Computed values

| compound | symmetry | system | measured | functional | remark | result |
|---|---|---|---|---|---|---|
| C15 YCo<sub>2</sub> | - | - | volume = 15.65 Å³/atom (diffraction) | CHGNet 0.3.0 (machine-learned potential) | - | atomic volume 15 A^3/atom |
| Ag<sub>2</sub>S | Fm-3m, No. 225 | under 4 GPa | Ag2S (P21/c) at ambient pressure: volume = 18.95 Å³/atom (diffraction) | LDA+SOC | - | atomic volume 17 A^3/atom |
| SrNbO<sub>2</sub>Se | P4/mmm, No. 123 | under 5 GPa | - | DFT-LDA | - | near-Fermi-level density of states (DOS, window half-width ≈ 0.2 eV) 0.283 states/eV per atom |
| Sn2SSe | Pmm2 | -0.75% uniaxial strain along [001] | - | GGA-PBE | - | atomic volume 27 A^3/atom |
| HfGe5N8 | I-4 | - | - | GGA-PBE | doubtful | harmonic mean of the directional hole effective masses 1.106 m_0 |
| MgGeSn4O6 | P4mm | at 4.5 GPa | - | rev-vdW-DF2 | - | calculated E<sub>g</sub> (direct) 1.381 eV |
| PbSi<sub>5</sub>N<sub>8</sub> | F-43m, No. 216 | - | - | GGA-PBEsol | - | E<sub>f</sub> -0.7 eV atom⁻¹ |
| Co<sub>2</sub>PtNiSi<sub>4</sub> | Pm, No. 6 | +1% (010) biaxial strain | - | GFN1-xTB (tight binding) | doubtful: it relaxed to a cell whose proportions differ from the given one's by over 8% | atomic volume 14 A^3/atom |
| marcasite-type OsAs<sub>2</sub> | - | +1% (010) biaxial strain | - | GGA-PBEsol | without LO-TO splitting | highest Γ-point phonon frequency 319 cm-1 |
| wolframite-type ScNbO4 | P2/c | -1% biaxial strain in the (001) plane | - | r²SCAN | - | longest center-to-vertex distance in the O coordination polyhedron 2.178 Å; lattice strain perpendicular to the (001) planes 0.836 % |
| Mo<sub>2</sub>Se<sub>3</sub>Te | Imm2, No. 44 | -1.5% (010) biaxial strain | - | r2SCAN+D3(BJ) | doubtful | harmonic mean of the directional hole effective masses 0.897 m_0 |
| ZnCdW<sub>2</sub>O<sub>8</sub> | P2, No. 3 | - | - | r²SCAN | doubtful | harmonic mean of the directional hole effective masses 1.117 m_0 |